formula & symmetry & method & V/N [Å3/atom] & measured \\
\hline
F₇Fe₂ & Imma & PBE+U & 15.9 & - \\
Cu₂MgSe₂ & P3̄m1 & HSEsol & 17.4 & - \\
ClCr₂Se₂ & Pnma & r²SCAN & 20.8 & - \\
Cs₃IPt & R3c & r2SCAN+rVV10 & 51.2 & - \\
In₂MgS₄ & P3̄m1 & r2SCAN+rVV10 & 23.7 & In2MgS4 (Fd-3m): volume 21.80 Å³/atom (diffraction) \\
AgFeSiO4 & I-4 & r2SCAN+rVV10 & 13.8 & - \\
Cu₂F₁₀Mn₃ & P1̄ & r2SCAN+U & 12.7 & - \\
TbVO4 & I41/amd & r²SCAN & 13.4 & volume 13.44 Å³/atom (diffraction) \\
CuFe₂Si & F4̄3m & r²SCAN & 11.5 & - \\
perovskite-type YRh3B & Pm-3m & r²SCAN & 14.6 & volume 14.44 Å³/atom (diffraction) \\
AgS₂Sb & Cc & r²SCAN & 23.1 & volume 23.17 Å³/atom (diffraction) \\
FNaNi₄O₄ & P2/m & r²SCAN & 9.6 & - \\
Br₁₂Mn₂Pd₃Rb₂ & P2₁/m & r2SCAN+U+rVV10 & 31.2 & - \\
FrFeSn2O6 & Cm & r2SCAN+U & 18.7 & - \\
Cl₄MgTl₂ & Pbam & r²SCAN & 27.5 & - \\
OsTa₃ & I4/mmm & GGA-PBE & 17.0 & - \\